First-principles data

Experiment gives AlCl3 (C2/m) a volume of 22.09 Å³/atom (diffraction). According to r2SCAN+D3(BJ), monoclinic aluminum chloride (AlCl3) (C2/m, No. 12) has a volume of 22.2 Å^3/atom. At the GGA-PBEsol level, a neutral missing silicon atom (site 2 of 7) in monoclinic HfSi7C8 (Pm, No. 6) (32-atom supercell, elemental reference states) (remark: doubtful: the cell, or its vacuum, may be too small for this result) shows an energy of formation of 4.98 eV. At the SCAN level, a nitrogen dopant on a sulfur site in orthorhombic silver sulfide (Ag2S) (Cmcm, No. 63) (site fraction 1/8) (remark: doubtful: it includes the strain energy of another functional's geometry) shows a substitutional energy of 3.24 eV. At the GGA-PBEsol level, the (010) surface of monoclinic Ag2CuSn (Pm, No. 6) (16.0 Å slab) shows a calculated Eg of 0.00 eV.